Simulation summary

r²SCAN predicts that InTa₃ (space group Pm3̄n, #223) has an atomic volume of 18.7 A^3/atom.
As measured, unstrained GeO2 (P42/mnm) has a volume of 9.22 Å³/atom (diffraction). DFT-LDA gives rutile germania (+1% biaxial strain in the (110) plane) an atomic volume of 9.6 A^3/atom.
TM gives CuPt₂Ti (space group I4/mmm, #139) a N(E) within ~0.2 eV of E_F of 0.431 states/eV per atom and a ⟨v_F⟩ of 5.009 10⁵ m/s.
r²SCAN predicts that ZnFeLa₂O₆ (space group R3̄, #148) (at 10 GPa) (remark: doubtful) has an atomic volume of 11.3 A^3/atom.